Simulation summary

DFT (PBE) run on Be2 Pr1 Si2 (space group I4/mmm) (remark: 4f moments left out) finished: net magnetization = 0.00 μB/atom
DFT (r2SCAN) run on B1 H1 O1 (space group I4_1md) finished: net magnetization = 0.00 μB/atom
DFT (r2SCAN) run on Au1 Ga1 O4 Zn2 (space group R-3m) finished: net magnetization = 0.00 μB/atom
optB86b-vdW run on ordered ReTe0.5Se1.5 (space group P-1) finished: net magnetization = 0.00 μB/atom
PBE0 run on cubic perovskite potassium nickel trifluoride finished: net magnetization = 0.00 μB/atom
DFT (PBEsol) run on Fe1 Lu1 Si1 (space group Pnma) finished: net magnetization = 0.00 μB/atom
r2SCAN+rVV10 run on Al2 Mg1 Sb1 Se4 (space group P-3m1) finished: net magnetization = 0.00 μB/atom
DFT (r2SCAN) run on Eu1 Na1 O4 P1 (space group C2/m) (remark: the magnetic order is undecided) finished: net magnetization = 1.00 μB/atom
r2SCAN+U run on Co1 Mn7 O12 (space group C2/c) finished: net magnetization = 1.50 μB/atom
r2SCAN+rVV10 run on Ni2FeCl7 (space group P1) finished: net magnetization = 0.40 μB/atom
r2SCAN+U run on manganese sulfate (space group Pnma) finished: net magnetization = 0.00 μB/atom
DFT (r2SCAN) run on B3 Re6 Ta1 (space group P6_3mc) finished: net magnetization = 0.00 μB/atom
DFT (r2SCAN) run on Ge3 Hf2 Ta3 Yb1 (space group I4/mmm) finished: net magnetization = 0.00 μB/atom
DFT (r2SCAN) run on Cu2 Mn1 O4 (space group Fd-3m) finished: net magnetization = 0.14 μB/atom
DFT (PBE) run on Ru2ZrIn (space group Fm-3m) finished: net magnetization = 0.00 μB/atom
DFT (r2SCAN) run on O8 Pb4 Ra1 W1 (space group I-4) finished: net magnetization = 0.00 μB/atom
DFT (r2SCAN) run on As1 Se1 U1 (space group P4/nmm) (remark: the magnetic order is undecided) finished: net magnetization = 0.89 μB/atom [experiment: saturation moment per atom 0.43 μB (4.2 K, spontaneous moment from easy-axis magnetisation)]
r2SCAN+U run on Cs2MnO3 (space group C2/c) finished: net magnetization = 0.00 μB/atom
DFT (r2SCAN) run on Be2 Nb3 (space group P4/mbm) finished: net magnetization = 0.00 μB/atom
DFT (r2SCAN) run on Ir2FeAl (space group P4/mmm) finished: net magnetization = 1.11 μB/atom
DFT (r2SCAN) run on F5 K1 Mg1 Nb1 O1 (space group P4mm) finished: net magnetization = 0.00 μB/atom
DFT (r2SCAN) run on Mn1 Ni1 Rh1 Sn1 (space group F-43m) finished: net magnetization = 1.25 μB/atom [experiment: Mn1 Ni1 Rh1 Sn1 (L2_1 Heusler, Fm-3m): saturation moment per atom 1.01 μB]
hybrid DFT (HSE06) run on RbSr(CO3)F (space group P-6m2) finished: net magnetization = 0.00 μB/atom
vdW-DF-cx run on La2SbI2 (space group P-3m1) finished: net magnetization = 0.00 μB/atom
DFT (r2SCAN) run on As1 Mn2 O5 (space group C2/c) finished: net magnetization = 0.00 μB/atom
DFT (r2SCAN) run on Os2ReO6 (space group P21/c) finished: net magnetization = 0.00 μB/atom
DFT (r2SCAN) run on RbK5O3 (space group P4/nmm) finished: net magnetization = 0.00 μB/atom
DFT (r2SCAN) run on inverse Heusler Mn2RuSn (space group F-43m) finished: net magnetization = 0.00 μB/atom
DFT (r2SCAN) run on Be3 Ca1 Ge3 Sr2 (space group P-6m2) finished: net magnetization = 0.00 μB/atom
r2SCAN+rVV10 run on Rb2K2O(O2) (space group Pmmm) finished: net magnetization = 0.00 μB/atom
r2SCAN+U run on Co1 K1 O6 Si1 V1 (space group C2) (remark: the magnetic order is undecided) finished: net magnetization = 0.30 μB/atom
DFT (r2SCAN) run on Li2Ag2SnTe4 (space group Ccce) finished: net magnetization = 0.00 μB/atom